Computed values

Crystal & Space group & Case & Functional & Result & experiment \\
\hline
BaO6SrTi2 & Amm2 & -1.5% uniaxial strain parallel to [001] & PBEsol & unit cell dimension a 7.893 angstrom; b 5.597 angstrom; unit-cell parameter c 5.522 angstrom; D_calc 5.672 g/cm^3; average nearest-neighbor distance 2.078 angstrom; minimum distance from O to its nearest neighbors 1.902 angstrom & - \\
Ag2AuCu3Sn2 & Pm & +0.5% (001) biaxial strain & LDA & unit cell dimension a 4.976 angstrom; b 4.480 angstrom; unit-cell parameter c 5.634 angstrom; D_calc 11.12 g/cm^3; average nearest-neighbor distance 2.720 angstrom; minimum distance from Cu to its nearest neighbors 2.672 angstrom & - \\
CaCoF6Na & C2/c & - & PBE+U & unit cell dimension a 5.502 angstrom; b 9.400 angstrom; unit-cell parameter c 9.665 angstrom; interaxial angle β in the conventional cell 90.10 degrees & - \\
CNTiW & P3 & pressurized to 10 GPa & PBE & unit cell dimension a 5.086 angstrom; unit-cell parameter c 5.653 angstrom; D_calc 10.14 g/cm^3; average nearest-neighbor distance 2.026 angstrom; minimum distance from Ti to its nearest neighbors 2.110 angstrom; longest Ti bond length in the first coordination shell 2.136 angstrom & - \\
CdO2Sn & P4mm & pressurized to 1 GPa & r2SCAN+D3(BJ) & unit cell dimension a 3.872 angstrom; unit-cell parameter c 4.333 angstrom; D_calc 6.725 g/cm^3; average nearest-neighbor distance 2.180 angstrom; minimum distance from Sn to its nearest neighbors 2.162 angstrom; longest Sn bond length in the first coordination shell 2.162 angstrom & - \\
AgCuHgI4 & P222 & +1% (001) biaxial strain & PBE & unit cell dimension a 6.337 angstrom; b 6.484 angstrom; unit-cell parameter c 6.462 angstrom; D_calc 5.501 g/cm^3; average nearest-neighbor distance 2.708 angstrom; minimum distance from Ag to its nearest neighbors 2.862 angstrom & - \\
Pt3SSe5 & P3m1 & - & rev-vdW-DF2 & unit cell dimension a 3.750 angstrom; unit-cell parameter c 14.89 angstrom; D_calc 9.267 g/cm^3; average nearest-neighbor distance 2.514 angstrom & - \\
Al4MgO8Zn & F-43m & - & PBEsol & unit cell dimension a 8.121 angstrom; D_calc 4.038 g/cm^3; average nearest-neighbor distance 1.928 angstrom; minimum distance from Zn to its nearest neighbors 1.951 angstrom; longest Zn bond length in the first coordination shell 1.951 angstrom & - \\
La4N2O3 & P-6m2 & pressurized to 1.5 GPa & PBE & unit cell dimension a 7.290 angstrom; unit-cell parameter c 3.549 angstrom; D_calc 6.423 g/cm^3; average nearest-neighbor distance 2.441 angstrom; minimum distance from N to its nearest neighbors 2.698 angstrom; longest N bond length in the first coordination shell 2.808 angstrom & - \\
InN2Sc & R-3m & +3.6% (0001) biaxial strain & PBEsol & unit cell dimension a 3.369 angstrom; unit-cell parameter c 15.25 angstrom; D_calc 6.240 g/cm^3; average nearest-neighbor distance 2.305 angstrom; minimum distance from Sc to its nearest neighbors 2.286 angstrom; longest Sc bond length in the first coordination shell 2.286 angstrom & - \\
Na2NiSn3 & P63/mmc & - & PBE & unit cell dimension a 9.408 angstrom; unit-cell parameter c 7.698 angstrom & - \\
MoReSe4 & - & sheet & PBEsol & unit cell dimension a 3.189 angstrom; b 5.688 angstrom; average nearest-neighbor distance 2.504 angstrom; out-of-plane distance between the outermost atoms 3.586 angstrom; minimum distance from Se to its nearest neighbors 2.486 angstrom; longest Se bond length in the first coordination shell 2.578 angstrom & - \\
PbSn & R-3m & -1.5% biaxial strain in the (10-10) plane & PBE & unit cell dimension a 3.547 angstrom; unit-cell parameter c 17.04 angstrom; D_calc 8.977 g/cm^3; average nearest-neighbor distance 3.422 angstrom; minimum distance from Sn to its nearest neighbors 3.422 angstrom; longest Sn bond length in the first coordination shell 3.547 angstrom & - \\
delafossite AgCoO2 & R-3m & - & PBE & unit cell dimension a 2.848 angstrom; unit-cell parameter c 18.73 angstrom; D_calc 7.527 g/cm^3; average nearest-neighbor distance 2.111 angstrom; smallest separation between any silver atom and another atom 2.700 angstrom & a = 2.873, c = 18.336 Å (3-layer polytype, powder) \\
zeta-Fe2N-type CW2 & - & - & PBEsol & unit cell dimension a 4.714 angstrom; b 6.042 angstrom; unit-cell parameter c 5.182 angstrom; D_calc 17.09 g/cm^3; average nearest-neighbor distance 2.097 angstrom; minimum distance from W to its nearest neighbors 2.097 angstrom & a = 4.719, b = 6.017, c = 5.181 Å (single crystal, single-crystal X-ray diffraction, on the paper's own axes); CW2 (hexagonal close-packed, P63/mmc): density = 17.2 g/cm³ (given as specific gravity) \\
Tb7Ni4InSi12 & P4/m & - & PBE & unit cell dimension a 10.10 angstrom; unit-cell parameter c 4.152 angstrom & - \\
AlGaNi8Y2 & Cmmm & -0.5% (010) biaxial strain & PBEsol & unit cell dimension a 4.906 angstrom; b 8.386 angstrom; unit-cell parameter c 7.891 angstrom; D_calc 7.610 g/cm^3; average nearest-neighbor distance 2.478 angstrom; minimum distance from Al to its nearest neighbors 2.429 angstrom & - \\
Zr2NiAuIn & Cmmm & - & PBEsol & unit cell dimension a 10.26 angstrom; b 10.59 angstrom; unit-cell parameter c 3.375 angstrom; D_calc 10.02 g/cm^3; average nearest-neighbor distance 2.666 angstrom; minimum distance from In to its nearest neighbors 2.866 angstrom & - \\
Ga4AlP5 & I-4m2 & - & PBE & unit cell dimension a 3.897 angstrom; unit-cell parameter c 27.49 angstrom; D_calc 3.666 g/cm^3; average nearest-neighbor distance 2.383 angstrom & - \\
Co2PtSi6 & Immm & -2.25% (100) biaxial strain & PBEsol & unit cell dimension a 3.898 angstrom; b 5.468 angstrom; unit-cell parameter c 11.17 angstrom; D_calc 6.718 g/cm^3; average nearest-neighbor distance 2.293 angstrom; minimum distance from Si to its nearest neighbors 2.269 angstrom & - \\
4H-Si & P63/mmc & +3% (11-20) biaxial strain & PBEsol & unit cell dimension a 3.912 angstrom; unit-cell parameter c 12.98 angstrom; D_calc 2.217 g/cm^3; average nearest-neighbor distance 2.373 angstrom; minimum distance from Si to its nearest neighbors 2.373 angstrom; longest Si bond length in the first coordination shell 2.428 angstrom & unstrained Si (4-layer polytype, P63/mmc): a = 3.837, c = 12.586 Å (synchrotron X-ray diffraction); unstrained Si (phase not stated): density = 2.33 g/cm³ (77 K) \\
Al3GaO6 & R3 & - & PBEsol & unit cell dimension a 4.832 angstrom; unit-cell parameter c 13.12 angstrom; D_calc 4.631 g/cm^3; average nearest-neighbor distance 1.873 angstrom; minimum distance from Al to its nearest neighbors 1.867 angstrom; longest Al bond length in the first coordination shell 1.984 angstrom & - \\
FeGe2 & Fmmm & at 5 GPa & PBEsol & unit cell dimension a 4.837 angstrom; b 8.145 angstrom; unit-cell parameter c 8.160 angstrom; D_calc 8.310 g/cm^3; average nearest-neighbor distance 2.466 angstrom; minimum distance from Fe to its nearest neighbors 2.419 angstrom & FeGe2 (tetragonal, I4/mcm) at ambient pressure: density = 7.7 g/cm³ \\
SiGe & P3m1 & at 2 GPa & PBEsol & unit cell dimension a 3.901 angstrom; unit-cell parameter c 9.546 angstrom; D_calc 3.988 g/cm^3; average nearest-neighbor distance 2.372 angstrom; minimum distance from Ge to its nearest neighbors 2.388 angstrom; longest Ge bond length in the first coordination shell 2.436 angstrom & - \\
LiNZn & F-43m & - & LDA & unit cell dimension a 4.795 angstrom; D_calc 5.200 g/cm^3; average nearest-neighbor distance 2.076 angstrom & a = 4.877 Å (fluorite type), density = 4.61 g/cm³ (antifluorite type) \\
Br2ClNi2P & - & 2D form, +1.5% in-plane uniaxial strain perpendicular to the shortest lattice vector & PBEsol & unit cell dimension a 3.448 angstrom; b 4.721 angstrom; average nearest-neighbor distance 2.319 angstrom; out-of-plane distance between the outermost atoms 5.176 angstrom; minimum distance from Br to its nearest neighbors 2.376 angstrom; longest Br bond length in the first coordination shell 2.401 angstrom & - \\
In3Ga3S2Se4 & - & sheet & PBEsol & unit cell dimension a 3.801 angstrom; b 19.81 angstrom; average nearest-neighbor distance 2.471 angstrom; out-of-plane distance between the outermost atoms 5.139 angstrom & - \\
LiMg2 & P63/mmc & +2% uniaxial strain parallel to [0001] & PBE & unit cell dimension a 3.147 angstrom; unit-cell parameter c 15.43 angstrom; D_calc 1.394 g/cm^3; average nearest-neighbor distance 3.109 angstrom; minimum distance from Li to its nearest neighbors 3.109 angstrom; longest Li bond length in the first coordination shell 3.147 angstrom & - \\
Hf2S3Se3Ti & P3m1 & -2.4% (0001) biaxial strain & PBE+D3(BJ) & unit cell dimension a 3.505 angstrom; unit-cell parameter c 17.70 angstrom; D_calc 6.508 g/cm^3; average nearest-neighbor distance 2.523 angstrom; minimum distance from Ti to its nearest neighbors 2.417 angstrom; longest Ti bond length in the first coordination shell 2.576 angstrom & - \\
Mo2PS2 & R-3m & - & PBE+D3(BJ) & unit cell dimension a 3.123 angstrom; unit-cell parameter c 27.90 angstrom; D_calc 6.066 g/cm^3; average nearest-neighbor distance 2.399 angstrom; minimum distance from S to its nearest neighbors 2.361 angstrom; longest S bond length in the first coordination shell 2.361 angstrom & - \\
GeN2Zn & P21/c & - & PBEsol & unit cell dimension a 5.478 angstrom; b 6.374 angstrom; unit-cell parameter c 5.471 angstrom; D_calc 5.774 g/cm^3; average nearest-neighbor distance 1.890 angstrom; interaxial angle β in the conventional cell 91.16 degrees & - \\
AgGaPdTi & F-43m & - & PBEsol & unit cell dimension a 6.244 angstrom; D_calc 9.054 g/cm^3; average nearest-neighbor distance 2.704 angstrom & - \\